{"compound": "SnSi2O6", "space_group": "C222", "system": "+3% biaxial strain in the (001) plane", "method": "PBE+D3(BJ)", "calculated min. direct gap [eV]": 3.418}
{"compound": "cubic Cu2O (copper(I) oxide)", "space_group": "Pn-3m", "system": "+1.5% biaxial strain in the (001) plane, other dimensions held", "method": "PET-OMat-S (machine-learned potential)", "frequency of the lowest Γ-point optical mode (negative values denote imaginary frequencies) [1/cm]": 51.19}
{"compound": "CuTa3O8", "space_group": "Pmmn", "method": "PBEsol", "mean atomic volume [Å³/atom]": 13.0}
{"compound": "orthorhombic W4SiGe5", "space_group": "Imm2", "method": "PBE", "remark": "doubtful", "DOS within ~0.2 eV of EF [states/eV per atom]": 0.680}
{"compound": "SnSSe", "system": "sheet", "method": "PBEsol", "remark": "doubtful: the gap is so narrow that the bands may be crossed or inverted", "calculated band gap [eV]": 0.13}
{"compound": "monoclinic SnSi5C2Ge4", "space_group": "Pm", "system": "-1.5% biaxial strain in the (001) plane, other dimensions held", "method": "PBEsol", "mean nearest-neighbour distance [Å]": 2.142, "shortest Si nearest-neighbour distance [Å]": 1.844, "distance from Si to its farthest first-shell neighbor [Å]": 2.497}
{"compound": "trigonal CrZnSe2", "space_group": "P3m1", "method": "PBEsol", "formation energy per atom [eV atom⁻¹]": -0.31}
{"compound": "Au2In", "space_group": "I4/mmm", "method": "r2SCAN", "mean nearest-neighbour distance [Å]": 2.819, "a-axis lattice constant [Å]": 3.710, "lattice parameter c [Å]": 8.459, "average In-site bond length (14 nearest neighbors) [Å]": 3.165}
{"compound": "rhombohedral Zr4HfN5", "space_group": "R-3m", "method": "PBEsol", "formation energy per atom [eV atom⁻¹]": -1.97}
{"compound": "hexagonal ZrSiC2", "space_group": "P63mc", "method": "r2SCAN", "remark": "doubtful: it includes the strain energy of another functional's geometry", "formation energy per atom [eV atom⁻¹]": -0.11}
{"compound": "CuAu-ordered GaAlAs2", "system": "+3% uniaxial strain along [100]", "method": "GFN1-xTB (tight binding)", "strain energy Es [meV/atom]": 4.548, "longitudinal stress in uniaxial tension (+) or compression (−) [GPa]": 2.059}
{"compound": "SrPbZr2O6", "space_group": "Pmm2", "method": "HSE06@PBE", "remark": "doubtful: the step to a band edge, which was taken from another method's bands, may not hold here", "calculated min. direct gap [eV]": 4.908}
{"compound": "tetragonal In2AlNSb2", "space_group": "I-4m2", "system": "-2% biaxial strain in the (001) plane", "method": "MACE-MPA-0 (machine-learned potential)", "mean atomic volume [Å³/atom]": 25.8}
{"compound": "trigonal SnSi4C5", "space_group": "P3m1", "method": "GFN1-xTB (tight binding)", "frequency of the lowest Γ-point optical mode (negative values denote imaginary frequencies) [1/cm]": 88.08}
{"compound": "B2 ScAg", "space_group": "Pm-3m", "method": "r2SCAN", "second-order elastic constant C44 [GPa]": 47.54, "isotropic Poisson ratio (VRH)": 0.319, "speed of sound (longitudinal, polycrystalline) [km/s]": 4.659, "transverse acoustic velocity vT in polycrystalline form [km/s]": 2.404, "Debye temperature (elastic) [K]": 295.2}
{"compound": "NaAu2", "space_group": "Fd-3m", "system": "-1.5% biaxial strain in the (001) plane, other dimensions held", "method": "PBEsol", "Fermi-level density of states [states/eV per atom]": 0.232, "average in-plane normal stress (+ tensile, − compressive) [GPa]": -2.965}
{"compound": "NaLaO2", "space_group": "R-3m", "method": "PET-OMat-S (machine-learned potential)", "mean atomic volume [Å³/atom]": 16.5}
{"compound": "rhombohedral GeSnPSb", "space_group": "R3m", "method": "PBE+D3(BJ)", "DOS within ~0.2 eV of EF [states/eV per atom]": 0.273, "average vF [10⁵ m/s]": 5.491}
{"compound": "monoclinic HfVMo2", "space_group": "P2/m", "method": "r2SCAN", "remark": "without LO-TO splitting", "highest optical phonon frequency at Γ [1/cm]": 267}
{"compound": "Hf2CS MAX phase", "method": "optB86b-vdW", "remark": "doubtful: it includes the strain energy of another functional's geometry", "formation energy per atom [eV atom⁻¹]": -1.50}
{"compound": "Hf5CN4", "space_group": "I4/m", "method": "PET-OMat-S (machine-learned potential)", "polycrystalline shear modulus in the Voigt-Reuss-Hill approximation [GPa]": 150.1, "VRH Young's modulus [GPa]": 375.5, "second-order elastic constant C11 [GPa]": 483.6, "second-order elastic constant C12 [GPa]": 145.3, "second-order elastic constant C13 [GPa]": 118.0, "second-order elastic constant C33 [GPa]": 529.5}
{"compound": "orthorhombic Ag3Zn3Ga2", "space_group": "Amm2", "method": "PBEsol", "mean atomic volume [Å³/atom]": 15.5}
{"compound": "ScIn3O6", "space_group": "R3", "system": "-1.5% biaxial strain in the (0001) plane", "method": "PBEsol", "strain energy Es [meV/atom]": 5.866, "average in-plane normal stress (+ tensile, − compressive) [GPa]": -4.822}
{"compound": "trigonal InGa3S4", "space_group": "P3m1", "system": "on the lattice of InGa3Se4", "method": "r2SCAN+D3(BJ)", "me* [m₀]": 0.21}
{"compound": "Ba3BPO3", "space_group": "P63/mmc", "method": "PET-MAD-S 1.6+D3(BJ) (machine-learned potential)", "mean atomic volume [Å³/atom]": 22.1, "experiment": "volume 22.13 Å³/atom (diffraction)"}
{"compound": "tetragonal V3BiO4F6", "space_group": "I4/mmm", "method": "PBE+U", "a-axis lattice constant [Å]": 7.386, "lattice parameter c [Å]": 10.53}
{"compound": "orthorhombic SnZnO2", "space_group": "Cmc21", "system": "at 1 GPa", "method": "rev-vdW-DF2", "me* [m₀]": 0.23}
{"compound": "γ-Si3N4", "space_group": "Fd-3m", "system": "at 20 GPa", "method": "vdW-DF", "remark": "doubtful: it includes the strain energy of another functional's geometry", "enthalpy relative to the I-43d phase [meV/atom]": -74.82}
{"compound": "tetragonal InPS4", "space_group": "I-4", "system": "+1.5% biaxial strain in the (100) plane, other dimensions held", "method": "r2SCAN", "mean nearest-neighbour distance [Å]": 2.127, "shortest S nearest-neighbour distance [Å]": 2.051, "distance from S to its farthest first-shell neighbor [Å]": 2.053}
{"compound": "trigonal SiGe", "space_group": "P3m1", "method": "GFN1-xTB (tight binding)", "bulk elastic modulus [GPa]": 76}
{"compound": "orthorhombic Mn2GaSn2", "space_group": "Cmce", "method": "PBE", "formation energy per atom [eV atom⁻¹]": -0.01}
{"compound": "orthorhombic ZrW2TiSi4", "space_group": "Pmm2", "method": "PBE", "remark": "doubtful: it includes the strain energy of another functional's geometry", "formation energy per atom [eV atom⁻¹]": -0.23}